Computed values

[optB88-vdW] alpha-SnS (Pnma): calculated band gap = 0.96 eV [experiment: band gap = 1.08 eV (orthorhombic, single crystal, 300 K, indirect, optical absorption)]
[B3LYP] zinc-blende AlAs (F-43m): calculated band gap = 2.79 eV [experiment: band gap = 2.16 eV]